ZrSiS [P4/nmm] | LDA (remark: doubtful) | elastic stiffness c44 88.85 GPa | Poisson's ratio (Hill) 0.223 | longitudinal acoustic velocity (polycrystalline average) 7.418 km s⁻¹ | S-wave velocity of the polycrystalline material 4.429 km s⁻¹ | Θ$_D$ (elastic) 576.5 K
WMo$_2$N$_3$ [P6$_3$/mmc] | PET-OMat-S (machine-learned potential) | elastic stiffness c44 276.1 GPa | Poisson's ratio (Hill) 0.240 | longitudinal acoustic velocity (polycrystalline average) 7.483 km s⁻¹ | S-wave velocity of the polycrystalline material 4.375 km s⁻¹ | Θ$_D$ (elastic) 668.3 K
body-centered cubic W | LDA | elastic stiffness c44 145.9 GPa | Poisson's ratio (Hill) 0.302 | longitudinal acoustic velocity (polycrystalline average) 5.290 km s⁻¹ | S-wave velocity of the polycrystalline material 2.817 km s⁻¹ | Θ$_D$ (elastic) 376.7 K [measured: C44 = 151 GPa (bcc, single crystal, 298 K), Poisson's ratio = 0.27 (polycrystal, 298 K), longitudinal speed of sound = 5200 m/s (typical value), transverse speed of sound = 2.87 km/s (bcc), Debye temperature = 310 K (3-layer polytype, calorimetric, fitted where Cm = half of 3R)]
Ga2Ru [P4/mmm] | SevenNet-l3i5 (machine-learned potential) | elastic stiffness c44 39.57 GPa | Poisson's ratio (Hill) 0.349 | longitudinal acoustic velocity (polycrystalline average) 4.960 km s⁻¹ | S-wave velocity of the polycrystalline material 2.390 km s⁻¹ | Θ$_D$ (elastic) 310.6 K [measured: Ga2Ru (orthorhombic TiSi2 type, Fddd): Debye temperature = 450 K (ceramic, from elastic constants, ultrasonic pulse echo)]
Pd$_2$Fe$_3$ [R-3m] | MACE-MPA-0 (machine-learned potential) | elastic stiffness c44 43.96 GPa
Co$_2$CuAl [P-6m2] | MACE-MPA-0 (machine-learned potential) | elastic stiffness c44 63.34 GPa | Poisson's ratio (Hill) 0.309 | longitudinal acoustic velocity (polycrystalline average) 5.594 km s⁻¹ | S-wave velocity of the polycrystalline material 2.942 km s⁻¹ | Θ$_D$ (elastic) 430.9 K
HfSnSi2O8 [I-4m2] | MACE-MPA-0 (machine-learned potential) | elastic stiffness c44 85.28 GPa
ScIn$_2$GaO$_6$ [R3] | MACE-MPA-0 (machine-learned potential) | elastic stiffness c44 66.77 GPa | Poisson's ratio (Hill) 0.312 | longitudinal acoustic velocity (polycrystalline average) 6.510 km s⁻¹ | S-wave velocity of the polycrystalline material 3.404 km s⁻¹ | Θ$_D$ (elastic) 494.9 K
LiBS$_2$ [I-42d] | MACE-MPA-0 (machine-learned potential) | elastic stiffness c44 54.14 GPa | Poisson's ratio (Hill) 0.289 | longitudinal acoustic velocity (polycrystalline average) 7.593 km s⁻¹ | S-wave velocity of the polycrystalline material 4.134 km s⁻¹ | Θ$_D$ (elastic) 558.5 K
ordered Cd$_{0.2}$Hg$_{0.8}$S [R3m] | PET-MAD-S 1.6+D3(BJ) (machine-learned potential) | elastic stiffness c44 9.56 GPa
Cu$_3$F$_2$Br$_4$ [I4/mmm] | PET-MAD-S 1.6 (machine-learned potential) | elastic stiffness c44 10.34 GPa
CoNi$_2$Ge$_6$ [I4/mmm] | PET-OMat-S (machine-learned potential) | elastic stiffness c44 27.72 GPa | Poisson's ratio (Hill) 0.379 | longitudinal acoustic velocity (polycrystalline average) 4.682 km s⁻¹ | S-wave velocity of the polycrystalline material 2.067 km s⁻¹ | Θ$_D$ (elastic) 279.5 K
NiZnGa$_2$ [P-3m1] | PET-OMat-S (machine-learned potential) | elastic stiffness c44 12.91 GPa | Poisson's ratio (Hill) 0.377 | longitudinal acoustic velocity (polycrystalline average) 2.822 km s⁻¹ | S-wave velocity of the polycrystalline material 1.255 km s⁻¹ | Θ$_D$ (elastic) 165.3 K
K$_2$LiAs [P6$_3$/mmc] | PET-MAD-S 1.6 (machine-learned potential) | elastic stiffness c44 13.91 GPa
IrCo$_2$NiAl$_4$ [P4/mmm] | PET-OMat-S (machine-learned potential) | elastic stiffness c44 124.2 GPa | Poisson's ratio (Hill) 0.275 | longitudinal acoustic velocity (polycrystalline average) 6.168 km s⁻¹ | S-wave velocity of the polycrystalline material 3.436 km s⁻¹ | Θ$_D$ (elastic) 493.6 K
CuGaO$_2$ [P4mm] | PBE+D3(BJ) | elastic stiffness c44 -8.53 GPa
HfWC2 [P4/mmm], on the lattice of HfTaC2 | PET-MAD-S 1.6 (machine-learned potential) | elastic stiffness c44 113.1 GPa | Poisson's ratio (Hill) 0.244 | longitudinal acoustic velocity (polycrystalline average) 5.501 km s⁻¹ | S-wave velocity of the polycrystalline material 3.200 km s⁻¹ | Θ$_D$ (elastic) 465.7 K
WN [P6$_3$mc] | SevenNet-l3i5 (machine-learned potential) | elastic stiffness c44 34.48 GPa | Poisson's ratio (Hill) 0.384 | longitudinal acoustic velocity (polycrystalline average) 5.331 km s⁻¹ | S-wave velocity of the polycrystalline material 2.313 km s⁻¹ | Θ$_D$ (elastic) 340.2 K
NbTa$_5$C$_6$ [P-3m1] | PET-OMAD-S (machine-learned potential) | elastic stiffness c44 203.6 GPa | Poisson's ratio (Hill) 0.285 | longitudinal acoustic velocity (polycrystalline average) 6.103 km s⁻¹ | S-wave velocity of the polycrystalline material 3.346 km s⁻¹ | Θ$_D$ (elastic) 500.0 K
KNaSn7 [P3m1] | PET-OMat-S (machine-learned potential) | elastic stiffness c44 4.76 GPa
YCu$_2$Lu [Fm-3m] | PBEsol | elastic stiffness c44 43.18 GPa | Poisson's ratio (Hill) 0.288 | longitudinal acoustic velocity (polycrystalline average) 4.046 km s⁻¹ | S-wave velocity of the polycrystalline material 2.206 km s⁻¹ | Θ$_D$ (elastic) 272.9 K
Cs$_2$CuAlBr$_6$ [P4/mmm] | PET-OMAD-S (machine-learned potential) | elastic stiffness c44 14.53 GPa
Hf$_2$Si$_3$C$_5$ [R3m] | PBE | elastic stiffness c44 -3.48 GPa
ZnIn$_2$GeO$_6$ [P-6m2] | PBE | elastic stiffness c44 56.14 GPa